Simulation summary

* C15 Rh2Gd: GGA-PBE a 7.575 Å [experimental value: a = 7.47 Å (MgCu2 type, Rh-rich sample)]
* Ga4Bi2O9 [Pbam]: vdW-DF3-opt2 a 7.944 Å, cell parameter along the b axis 8.384 Å, c 5.954 Å [experimental value: a = 7.848, b = 8.23, c = 5.875 Å (293 K, diffraction, on the paper's own axes)]
* FeSi-type OsSi: vdW-DF3-opt2 a 4.776 Å [experimental value: a = 4.729 Å (cubic)]
* Cr3C2 [Pnma]: r²SCAN0 a 5.912 Å, cell parameter along the b axis 2.874 Å, c 11.633 Å [experimental value: a = 5.533, b = 2.829, c = 11.472 Å (diffraction, on the paper's own axes)]
* cubic SrTiO3 [Pm-3m]: MS2 a 3.905 Å [experimental value: a = 3.905 Å (cubic perovskite, bulk)]
* Rh2Sm [Fd-3m]: vdW-DF3-opt2 a 7.544 Å [experimental value: a = 7.539 Å (MgCu2 type)]
* Pb4FeSb6S14 [P21/c]: rev-vdW-DF2 a 3.896 Å, cell parameter along the b axis 19.213 Å, c 15.661 Å, lattice angle β 90.62 °
* CoS2 [Pa-3]: BEEF-vdW a 5.561 Å [experimental value: a = 5.535 Å (pyrite)]
* zircon-type TmPO4: MS2 a 6.797 Å, c 5.927 Å [experimental value: a = 6.847, c = 5.994 Å (zircon)]
* pyrite-type PtAs2: HSE06+D3 a 5.905 Å [experimental value: a = 5.95 Å (C2 (pyrite type), diffraction)]
* CsCl-type RuHf: B3LYP a 3.263 Å [experimental value: a = 3.233 Å (diffraction)]
* Ni12LaB6 [Cmc21]: r²SCAN+D3 a 9.497 Å, cell parameter along the b axis 7.318 Å, c 10.946 Å [experimental value: a = 9.598, b = 7.414, c = 11.075 Å (diffraction, on the paper's own axes)]
* Nb2CAs MAX phase [P63/mmc]: r²SCAN a 3.344 Å, c 11.877 Å [experimental value: a = 3.31, c = 11.9 Å (MAX phase)]
* wadeite-type K2Si4O9: vdW-DF3-opt2 a 6.613 Å, c 9.582 Å [experimental value: a = 6.612, c = 9.51 Å (high-pressure phase K2SiSi3O9)]
* chalcopyrite AlCuS2: optB88-vdW a 5.336 Å, c 10.538 Å [experimental value: a = 5.323 Å]
* ordered Ba0.5Sr0.5TiO3 [Fm-3m]: revPBE+D3 a 7.908 Å
* ZnS2 [Pa-3]: r²SCANh a 5.947 Å [experimental value: a = 5.954 Å (pyrite, synthesized under high pressure)]
* ZnNa2Ge2S6 [Cc]: AM05 (remark: it relaxed far from the starting structure) a 7.490 Å, cell parameter along the b axis 12.424 Å, c 11.681 Å, lattice angle β 103.48 °
* rutile-type CrO2: r²SCAN a 4.403 Å, c 2.913 Å [experimental value: a = 4.41, c = 2.91 Å (tetragonal)]
* GaLiO2 [Pna21]: r²SCAN a 5.405 Å, cell parameter along the b axis 6.357 Å, c 5.014 Å [experimental value: a = 5.402, b = 6.372, c = 5.007 Å (orthorhombic wurtzite-like, 300 K, Pna21 setting, on the paper's own axes)]
* Cs [Fm-3m]: BEEF-vdW a 7.895 Å
* cubic Laves phase Fe2Zr: rev-vdW-DF2 a 6.976 Å [experimental value: a = 7.072 Å (C15 (MgCu2 type))]
* beta-AlNi: MS2 a 2.862 Å [experimental value: a = 2.88 Å (B2, kappa-iii precipitate in cast nickel-aluminium bronze)]
* matlockite-type BiOBr: MS2 a 3.909 Å, c 8.628 Å [experimental value: a = 3.923, c = 8.105 Å (tetragonal)]